Calculations on Ni2PtAl3 (Cmmm) with r2SCAN+rVV10 yield a volume of 12.6 Å³/atom.
Calculations on orthorhombic Al5 As5 In1 P1 (Pmm2, No. 25) (at 2 gigapascals) with r2SCAN meta-GGA (remark: without LO-TO splitting) yield a highest zone-center phonon frequency of 428 cm-1.
With DFT-LDA, we obtain for hexagonal C2 Ge1 Mo4 Sn1 (P-6m2, No. 187) (lattice fixed to that of Mo4AlGeC2) a density of states within about 0.2 eV of the Fermi level of 0.551 states/eV per atom.
Calculations on trigonal O1 Ti6 (P-31m, No. 162) (uniaxial [11-20] strain of +1%) with r2SCAN meta-GGA yield a lowest optical phonon at the zone centre (negative if imaginary) of 153.6 cm⁻¹.
Calculations on tetragonal N3 Y1 Zr2 (I4/mmm, No. 139) (biaxially strained by -0.5% in the (001) plane) with r2SCAN meta-GGA yield a density of states within about 0.2 eV of the Fermi level of 0.256 states/eV per atom, an energy relative to the unstrained cell of 1.102 meV/atom and a mean in-plane stress, positive in tension of -2.728 GPa.
Calculations on tetragonal Ga1 Pt2 Sb1 Zr2 (I-42d, No. 122) (at 1 gigapascals) with HSE06 hybrid DFT yield a lowest optical phonon at the zone centre (negative if imaginary) of 103.8 cm⁻¹.
Calculations on CaSi2Al2 (P4/nmm) with r2SCAN+SOC yield a density of states within about 0.2 eV of the Fermi level of 0.339 states/eV per atom.
With rVV10, we obtain for monoclinic Hf1 Se2 Te2 Ti1 (P2/m, No. 10) a bulk modulus of 32 GPa.
Calculations on CaPdH6 (R-3m) with DD-r2SCANH yield a calculated smallest direct gap of 4.056 eV.
With LDA+U, we obtain for AuCuGa2O4 (P-6m2) (at 16 GPa) a volume of 10.3 Å³/atom.
With r2SCAN+SOC, we obtain for tetragonal Al1 Ba1 Ca2 (P4/mmm, No. 123) a volume of 38.4 Å³/atom.
With r2SCAN meta-GGA, we obtain for trigonal C2 Cd1 Ge3 (P3m1, No. 156) (at 5 gigapascals) a density of states within about 0.2 eV of the Fermi level of 0.253 states/eV per atom.
Calculations on orthorhombic Al2 As3 In1 (Pmn21, No. 31) with r2SCAN meta-GGA yield a calculated smallest direct gap of 1.381 eV.
With PET-OMAD-S (machine-learned potential), we obtain for rhombohedral Ba1 Cl6 Na2 Sn1 (R3, No. 146) a formation energy of -1.79 eV/atom.
Calculations on CsLiMnTe2 (I-4m2) (+1.6% biaxial strain in the (001) plane, other dimensions held) with r2SCAN meta-GGA (remark: not the ground state) yield a net magnetic moment of 1.00 μB/atom.
Calculations on monoclinic Ba2 Bi1 Hg1 Sb1 (P21/m, No. 11) with HSE06 hybrid DFT yield a bulk modulus of 29 GPa.
With PBEsol+D3(BJ)+U, we obtain for orthorhombic Hg2 Mg1 Se5 Zn2 (Imm2, No. 44) a mean electron effective mass of 0.05 m_e.
When MgO (Fm-3m) at ambient pressure is measured, the thermal conductivity is 37.7 W/(m K) (298 K) and the thermal conductivity is 42 W/(m K) (298 K). When MgO (cubic, Fm-3m) at ambient pressure is measured, the thermal conductivity is 36 W/(m K). Calculations on h-magnesia (at 8 gigapascals) with r2SCAN meta-GGA yield a lowest optical phonon at the zone centre (negative if imaginary) of 301.0 cm⁻¹, a mean lattice thermal conductivity at 300 K of 107.9 W/(m K), a lattice thermal conductivity across the c axis at 300 K of 76.39 W/(m K), a lattice thermal conductivity along the c axis at 300 K of 171.0 W/(m K) and a mean lattice thermal conductivity at 300 K with a single isotope of each element of 118.6 W/(m K).
Calculations on HfSnO4 (C2/c) (+0.75% biaxial strain in the (100) plane) with HSE06 hybrid DFT yield a calculated band gap of 4.81 eV.
Calculations on rhombohedral Au1 Rh1 Se2 (R-3m, No. 166) with DFT-LDA yield a volume of 21.4 Å³/atom.
Calculations on tetragonal Al4 Ta2 Zr1 (I4/mmm, No. 139) with HSE06 hybrid DFT yield a calculated band gap of 0.00 eV.
As measured, MoTe2 (P63/mmc) at ambient pressure has a smallest direct gap of 1.03 eV (room-temperature photoluminescence). Calculations on 3R-molybdenum ditelluride (R3m, No. 160) (at 3 gigapascals) with B1WC yield a calculated smallest direct gap of 1.842 eV.
With r2SCAN meta-GGA, we obtain for Ti5NbC3 (P31m) a formation energy of -0.73 eV/atom.
With MACE-MPA-0 (machine-learned potential), we obtain for La2PdZnAs2O2 (P-4m2) (+0.8% uniaxial strain along [100]) an energy relative to the unstrained cell of 0.359 meV/atom and a uniaxial stress, positive in tension of 0.782 GPa.
As measured, IF5 (C2/c) has a density of 3.678 g/cm³ (273.15 K). Calculations on IF5 (Cmc21) with r2SCAN+D3(BJ) yield a density of 3.808 g/cm³, a mean distance to the nearest neighbour of 1.879 Å, a lattice constant a of 6.560 Å, a lattice constant b of 6.814 Å, a lattice constant c of 8.660 Å and a mean distance from the I site to its 5 nearest neighbours of 1.889 Å.
With MACE-MPA-0 (machine-learned potential), we obtain for cubic gallium antimonate (F-43m, No. 216) a shear modulus (Hill average) of 16.36 GPa, a Young's modulus (Hill average) of 45.65 GPa, an elastic constant C11 of 82.51 GPa, an elastic constant C12 of 67.24 GPa, an elastic constant C44 of 27.08 GPa and a Poisson's ratio (Hill average) of 0.395.
With PET-OMAD-S (machine-learned potential), we obtain for orthorhombic Al1 Cu2 Ga1 O4 (Pnnm, No. 58) a lowest optical phonon at the zone centre (negative if imaginary) of 55.27 cm⁻¹, a mean lattice thermal conductivity at 300 K of 14.47 W/(m K) and a mean lattice thermal conductivity at 300 K with a single isotope of each element of 14.64 W/(m K).
Calculations on InGaZnO4 (R3m) (-1% biaxial strain in the (0001) plane) with DFT (PBEsol) yield a lowest optical phonon at the zone centre (negative if imaginary) of 85.97 cm⁻¹, a mean lattice thermal conductivity at 300 K of 23.64 W/(m K), a lattice thermal conductivity across the c axis at 300 K of 26.65 W/(m K), a lattice thermal conductivity along the c axis at 300 K of 17.63 W/(m K) and a mean lattice thermal conductivity at 300 K with a single isotope of each element of 24.23 W/(m K).
With r2SCAN meta-GGA, we obtain for hexagonal Ca2 I1 N1 (P63/mmc, No. 194) (at 1.5 gigapascals) a calculated band gap of 2.73 eV.
With HSE06 hybrid DFT, we obtain for trigonal Co1 Cs2 F1 S2 (P-3m1, No. 164) (+2.25% strain along the [0001] axis, no transverse cell relaxation) a calculated band gap of 2.24 eV.
Calculations on tetragonal Co2 Pt1 Ti1 (P4/mmm, No. 123) with LDA (VWN) yield a density of states within about 0.2 eV of the Fermi level of 1.010 states/eV per atom, a mean Fermi velocity of 2.324 10⁵ m/s, a spin polarisation near the Fermi level of -53.80 % and a largest spin moment on one atom of 1.014 μB.
With GFN1-xTB (tight binding), we obtain for orthorhombic C2 Ge6 Si7 Ta1 (Imm2, No. 44) a density of states within about 0.4 eV of the Fermi level of 0.459 states/eV per atom.